Crystal, Symmetry, System, Method, Remark, Highest zone-center phonon frequency [cm-1], observed
UMgBa2O6, Fm-3m, -, r²SCAN, without LO-TO splitting, 751, "highest zone-centre phonon 753 cm⁻¹ (powder, Raman)"
Co4TiGe3, I4/mmm, -, GGA-PBEsol, without LO-TO splitting, 278, -
SnHfPb2O6, P4/mmm, -, MACE-MPA-0 (machine-learned potential), without LO-TO splitting, 716, -
FeNiLa2Si4, Amm2, -, PET-OMat-S (machine-learned potential), without LO-TO splitting, 379, -
Pt3Tl2SeS, R3m, -, MACE-MPA-0 (machine-learned potential), doubtful: it relaxed to a cell whose proportions differ from the given one's by over 8%; without LO-TO splitting, 271, -
PbCsGeO3F, P-6m2, -, GGA-PBEsol, without LO-TO splitting, 846, -
Fe5ZrSc4, P4/mmm, -, GGA-PBEsol, without LO-TO splitting, 274, -
BiTeF, P3m1, -, rev-vdW-DF2, without LO-TO splitting, 172, -
Cu2Co2Ti3, I4/mmm, -, EAM (force field), without LO-TO splitting, 280, -
Zr3TiC2Pb2, P3m1, -, PET-MAD-S 1.6 (machine-learned potential), without LO-TO splitting, 529, -
Bi2CuK4Rb, R-3m, -, GGA-PBEsol, without LO-TO splitting, 221, -
Pd2Cu7, P-31m, -, PET-OMat-S (machine-learned potential), without LO-TO splitting, 230, -
Cs2MgSnS4, I-42m, -, GGA-PBEsol, without LO-TO splitting, 352, -
Zr5S8, R-3m, -, GFN1-xTB (tight binding), doubtful: it relaxed to a cell whose proportions differ from the given one's by over 8%; without LO-TO splitting, 284, -
MgCl2, -, "sheet, +0.5% biaxial strain in its plane", WC, without LO-TO splitting, 404, -
Al5Pt2Ti, I4/mmm, -, HSE12, without LO-TO splitting, 354, -